formula & space group & system & functional & remark & result & lab value \\
\hline
orthorhombic AsIn$_{3}$Sb$_{2}$ (010) & Imm2, #44 & slab thickness = 6.8 Å & revTPSS & - & ionization potential 4.79 eV & - \\
orthorhombic BrH$_{2}$LiO & Cmcm, #63 & Te$_{Br}$, 25% Te doping & DFT-HSE06 & doubtful & net spin moment of the cell 0.035 μB; largest spin moment on one atom 0.003 μB & - \\
θ-Al2Cu & I4/mcm & (101) surface, 7.5 Å film & optB88-vdW & - & surface energy 1.07 J/m² & - \\
monoclinic O$_{6}$PbV$_{2}$ & C2/m, #12 & two-dimensional (2D) nanosheet, 1 ML & rev-vdW-DF2 & - & calculated band gap 2.20 eV & bulk O6PbV2 (Pnma): band gap 2.6 eV \\
Mg5S3Se2 & Cm & (010) surface, 8.2 Å film & DFT-r2SCAN & - & electron affinity 2.95 eV & - \\
PbZr2SnO8 & Cmm2 & - & SevenNet-0+D3(BJ) (machine-learned potential) & - & bulk modulus 170 GPa & - \\
spinel In$_{2}$MgO$_{4}$ & Fd$\bar{3}$m, #227 & - & DFT (LDA) & - & bulk modulus 152 GPa & - \\
rhombohedral Br$_{3}$Cl$_{3}$Ti$_{2}$ & R3, #146 & two-dimensional (2D) nanosheet, 1 ML & r2SCAN+rVV10 & - & net moment 0.25 μB per atom & - \\
cuprite (Cu$_{2}$O) & - & - & DFT-PBE & - & lattice constant a 4.299 Å & a = 4.27 Å \\
tetragonal FeLiP & P4/nmm, #129 & Sb$_{P}$, 1/8 substitution & DFT-PBEsol & - & substitution energy 1.80 eV & - \\
rhombohedral Al$_{3}$GaO$_{6}$ & R3, #146 & - & PW91 & - & calculated band gap 4.55 eV & Al3GaO6 (alloy, R-3c): band gap 7.88 eV (film, XPS energy-loss onset) \\
trigonal GeSeSn$_{2}$Te$_{2}$ & P3m1, #156 & Sn$_{Se}^{0}$, 24-atom simulation cell, with respect to the elemental phases & DFT (LDA) & doubtful & defect formation energy 1.43 eV & - \\